Simulation summary

1. Al2BInN4 (P-42m), under uniaxial strain of +2.4% in the [001] direction: HSE calculated smallest direct gap 3.386 eV
2. molybdenum disulfide (R3m), in the unit cell of MoSe2: r2SCAN+rVV10 calculated smallest direct gap 1.378 eV
3. AgCuMgSnTe4 (I-4): HSE calculated smallest direct gap 0.901 eV
4. B1 aluminum nitride, biaxially strained by -1.5% in the (111) plane, cell otherwise fixed: HSE calculated smallest direct gap 7.708 eV [observed: AlN (F-43m): smallest direct gap 5.93 eV (film, spectroscopic ellipsometry)]